Computed values

tetragonal ScZr2Zn (I-4m2, No. 119) / PET-OMAD-S (machine-learned potential) / average volume per atom: 19.8 Å³ per atom
orthorhombic LaYPdCu (Amm2, No. 38) / r2SCAN+SOC / density of states within about 0.2 eV of the Fermi energy: 0.743 states/eV per atom / Fermi velocity averaged over the Fermi surface: 3.932 10⁵ m/s
tetragonal NaLiCuPS4 (I-4, No. 82), +1.6% biaxial strain parallel to (001), zero out-of-plane strain / r2SCAN+D3(BJ) / frequency of the lowest Γ-point optical mode (negative values denote imaginary frequencies): 75.56 cm-1 / direction-averaged optical dielectric constant: 5.082 / long-wavelength refractive index n_∞ averaged over polarisation directions: 2.254 / n_e − n_o: -0.015
MgAg2SiTe4 (I-4) / WC / ΔH_f: -0.18 eV atom⁻¹
C3Si5 (R3m) / r2SCAN / ρ_calc: 3.030 g cm⁻³ / average nearest-neighbor distance ⟨d_NN⟩: 1.938 angstrom / a: 3.174 angstrom / c-axis lattice parameter: 33.26 angstrom / ⟨d_NN⟩ (C site, 4-fold coordination): 1.918 angstrom
trigonal Ru7Al2 (P-3m1, No. 164) / PET-OMat-S (machine-learned potential) / frequency of the lowest Γ-point optical mode (negative values denote imaginary frequencies): 88.25 cm-1
orthorhombic lanthanum lutetium oxide (Pnma, No. 62), uniaxial ε_[100] = +2%, ε_⊥ = 0 / r2SCAN / strain energy: 4.801 meV atom⁻¹ / applied uniaxial stress (σ > 0 for tension): 5.182 GPa
monoclinic BaSrTa4O12 (P2/m, No. 10) / HISS / calculated bandgap energy: 5.39 eV
Y3Ru2In (P4/mmm) / BEEF-vdW / compression modulus: 82 GPa
trigonal PdIn2SnBi (P3m1, No. 156), same cell size and shape as CuIn2SnBi / r2SCAN (remark: without LO-TO splitting) / highest-frequency Γ mode without LO–TO splitting: 165 cm-1
cubic LuPd2Sn (Fm-3m, No. 225), applied [001]–[110] shear of +1.5% / r2SCAN / ρ(300 K): 42.6 μΩ-cm [experiment: unstrained LuPd2Sn (Fm-3m): resistivity 64.4 μΩ cm (polycrystal, 300 K, ac van der Pauw four-probe)]
tetragonal Al4PBiSb2 (P-4m2, No. 115) / HSE06 / Debye temperature from elastic constants: 303.1 K
rhombohedral Mg2CdHg4Se7 (R3m, No. 160) / PET-OMat-S+D3(BJ) (machine-learned potential) / compression modulus: 48 GPa
MgCd2S3 (P3m1), -3% biaxial strain in the (0001) plane, other dimensions held / r2SCAN+D3(BJ)-ATM / direction-averaged optical dielectric constant: 4.816 / long-wavelength refractive index n_∞ averaged over polarisation directions: 2.194 / n_e − n_o: 0.023
orthorhombic LaLu3O6 (Pmn21, No. 31), (100)-plane biaxial strain: -1% / SG4 / calculated bandgap energy: 2.31 eV
cubic Mg2AuIn (Fm-3m, No. 225) / PBEsol / density of states within about 0.2 eV of the Fermi energy: 0.319 states/eV per atom / C11: 65.38 GPa / C12: 66.12 GPa / C44: 33.50 GPa / directionally averaged bare plasma frequency: 8.613 eV / mean ρ_0 × λ over crystal directions: 8.763 10⁻¹⁶ Ω m²
tetragonal BeGaAlTe4 (I-4, No. 82) / HSE06 (remark: without LO-TO splitting) / highest-frequency Γ mode without LO–TO splitting: 458 cm-1
triclinic Sn3Pb5O12 (P1, No. 1), (001)-plane biaxial strain: -0.5% / MACE-MPA-0 (machine-learned potential) / strain energy: 0.363 meV atom⁻¹ / average in-plane stress (tensile positive): -0.748 GPa
Sn4S3Se (I4/mmm), on the lattice of Pb4S3Se / PBEsol / calculated bandgap energy: 0.00 eV [experiment: SnS0.75Se0.25 (alloy, orthorhombic, Pnma): smallest direct gap 1.2 eV (film, UV-Vis transmission)]
L12 AuCu3 (Pm-3m) / EAM (force field) / average volume per atom: 13.2 Å³ per atom [experiment: volume 13.08 Å³/atom (diffraction)]
tetragonal TiNbAgAl5 (P4/mmm, No. 123), same cell size and shape as TiNbCuAl5 / r2SCAN / density of states within about 0.2 eV of the Fermi energy: 0.690 states/eV per atom
monoclinic Fe5Ga (C2/m, No. 12), under uniaxial strain of +2.4% in the [010] direction / r2SCAN / maximum first-shell bond length around iron: 2.978 angstrom / average transverse strain: -0.544 %
Ge5Si3 (R3m) / r2SCAN / frequency of the lowest Γ-point optical mode (negative values denote imaginary frequencies): 62.69 cm-1
tetragonal SrPtSi3 (I4mm, No. 107) / r2SCAN+SOC / ΔH_f: -0.69 eV atom⁻¹
trigonal HgZn3STe3 (P3m1, No. 156), +2.4% biaxial strain parallel to (10-10), zero out-of-plane strain / HSE06 / calculated bandgap energy: 0.40 eV
TiRuFeGe (F-43m), +1.5% uniaxial strain along [001] / PET-OMat-S (machine-learned potential) / average volume per atom: 13.3 Å³ per atom
orthorhombic NbWAl (Imma, No. 74) / PBEsol / average volume per atom: 16.3 Å³ per atom
triclinic Cu2HgBr2I2 (P1, No. 1) / r2SCAN / m_h* (harmonic average over directions): 0.746 m0
tetragonal BaAuSn2Ge (I4mm, No. 107) / WC / density of states within about 0.4 eV of the Fermi energy: 0.287 states/eV per atom / alloy formation enthalpy from the I4mm parent compounds BaAuSn3 and BaAuGe3: 5.580 meV atom⁻¹
monoclinic Cd4Al2AsPN8 (Pm, No. 6) / r2SCAN (remark: doubtful) / m_h* (harmonic average over directions): 1.421 m0
monoclinic Li2HgSiS3Se (Cm, No. 8) / PBEsol / static relative permittivity: 10.6
monoclinic CsHgBrCl2 (P21/m, No. 11) / r2SCAN / average volume per atom: 41.9 Å³ per atom